HgPdRbCsI$_6$ in P4$_2$/mmc, #131; GGA-PBE (remark: doubtful); m$_h$* (harmonic average over directions): 1.420 m_0
GaLiCs$_2$Cl$_6$ in P4/mmm, #123; HSE; theoretical smallest valence-to-conduction band gap at the same k-point: 2.249 eV
K2LaNdO4 in I-4m2; GGA-PBEsol; maximum spin magnetic moment on a single atom: 2.824 μB
Bi$_2$Al$_2$Li$_3$ in C2/m, #12; GGA-PBE; average DOS within approximately ±0.2 eV of the Fermi level: 0.220 states/eV per atom
GaScN$_2$ in P4/mmm, #123, +1.6% uniaxial strain along [110]; GGA-PBE; atomic volume: 11 Å^3/atom
Mg$_2$SiO$_4$ in P$\bar{3}$m1, #164, -3% biaxial strain in the (10-10) plane; GGA-PBEsol; strain-induced change in total energy: 16.00 meV/atom; avg. in-plane stress (+ = tension): -8.268 GPa
TaNbW2C4 in P2/m, +1% biaxial strain in the (100) plane; GGA-PBE; average DOS within approximately ±0.2 eV of the Fermi level: 0.425 states/eV per atom; strain-induced change in total energy: 3.714 meV/atom; avg. in-plane stress (+ = tension): 5.555 GPa
NiMn$_3$ in Pm$\bar{3}$m, #221; GGA-PBE (remark: doubtful: it includes the strain energy of another functional's geometry); E$_{form}$: 0.0 eV per atom
GaSc$_3$N$_4$ in Pm, #6; LAK; theoretical smallest valence-to-conduction band gap at the same k-point: 2.033 eV
MnP-type VS; revPBE; average DOS within approximately ±0.4 eV of the Fermi level: 0.882 states/eV per atom
monoclinic ZrO2 in P21/c, -1% biaxial strain in the (010) plane; rigid-ion Morse (force field); atomic volume: 12 Å^3/atom [measured: unstrained ZrO2 (P21/c): volume 11.74 Å³/atom (diffraction)]
HfTiN2 in P-6m2; PET-OMat-S (machine-learned potential); shear modulus (VRH average): 131.8 GPa; Young's modulus (Voigt–Reuss–Hill average): 334.0 GPa; elastic stiffness coefficient c$_{11}$: 433.3 GPa; elastic stiffness coefficient c$_{12}$: 129.4 GPa; elastic stiffness coefficient c$_{13}$: 107.2 GPa; elastic stiffness coefficient c$_{33}$: 619.7 GPa
MnPS$_3$ in C2/m, #12, +1.5% biaxial strain in the (001) plane; DFT-LDA; net magnetization: 0.0 μ_B/atom
NiPtCoFe in Pmm2, #25; r²SCAN; net magnetization: 1.5 μ_B/atom [measured: Fe0.25Co0.25Ni0.25Pt0.25 (alloy, Fm-3m): saturation moment per atom 1.464 μB (magnetization isotherm at 50 K)]
Al$_2$Ca in I4/mmm, #139; PET-OMAD-S (machine-learned potential); atomic volume: 22 Å^3/atom [measured: Al2Ca (Fd-3m): volume 21.49 Å³/atom (diffraction)]
Mg3ZnS4 in Pm-3m; PBEsol+D3(BJ); polycrystalline P-wave velocity: 7.047 km/s; isotropic aggregate V$_S$: 4.204 km/s; Debye temperature from elastic constants: 545.6 K
CuZr in Pm-3m; PBE+rVV10L; average DOS within approximately ±0.2 eV of the Fermi level: 1.359 states/eV per atom; mean carrier speed at the Fermi energy: 2.985 10⁵ m/s
Ba2BiTaO6 in R-3; DFT-LDA (remark: doubtful: it includes the strain energy of another functional's geometry); E$_{form}$: -2.9 eV per atom
Cr$_2$HF in P$\bar{4}$m2, #115; MACE-MPA-0 (machine-learned potential) (remark: not the ground state; doubtful: it relaxed to a cell whose proportions differ from the given one's by over 8%; without LO-TO splitting); maximum zone-center phonon frequency (no LO-TO splitting): 778 cm^-1
NbHfCN in P3m1, #156; PET-OMat-S (machine-learned potential); elastic stiffness coefficient c$_{44}$: 94.06 GPa; Voigt-Reuss-Hill Poisson ratio ν$_{VRH}$: 0.274; polycrystalline P-wave velocity: 6.354 km/s; isotropic aggregate V$_S$: 3.548 km/s; Debye temperature from elastic constants: 519.5 K
AlCuNi in Cm, #8; GGA-PBEsol; average DOS within approximately ±0.2 eV of the Fermi level: 0.502 states/eV per atom
Co$_2$NiSi$_2$ in P3m1, #156; DFT-LDA; atomic volume: 11 Å^3/atom
ScBP$_2$ in P$\bar{3}$m1, #164; r²SCAN; atomic volume: 15 Å^3/atom
ZnCdMgO$_3$ in P3m1, #156, -1% biaxial strain in the (0001) plane; GGA-PBE; average electron effective mass: 0.21 m_0
antifluorite Li2Te in Fm-3m; GGA-PBE; theoretical band gap: 2.5 eV
AgO in P42/mmc; DFT-LDA; lowest optical phonon frequency at Γ (imaginary shown as negative): 117.2 cm^-1
GaN; MS2; theoretical band gap: 2.1 eV [measured: band gap 3.5 eV (wurtzite, 300 K)]
MgSiN$_2$ in P3m1, #156, on the lattice of MgGeN2; r²SCAN; lowest optical phonon frequency at Γ (imaginary shown as negative): 229.0 cm^-1
In2CrO6 in P-31m, +1.5% uniaxial strain along [0001]; MACE-MPA-0+D3(BJ) (machine-learned potential); lowest optical phonon frequency at Γ (imaginary shown as negative): 51.40 cm^-1
15R-ZnS in R3m, started as R3m (form 2); r²SCAN+rVV10 (remark: doubtful: it includes the strain energy of another functional's geometry); energy relative to the R3m (form 1) phase: -0.36 meV/atom
Hf3Ta2S6Se4 in P3m1; r²SCAN (remark: doubtful: it includes the strain energy of another functional's geometry); E$_{form}$: -1.4 eV per atom
In$_4$PAs$_3$ in R3m, #160; MACE-MPA-0 (machine-learned potential); lowest optical phonon frequency at Γ (imaginary shown as negative): 35.99 cm^-1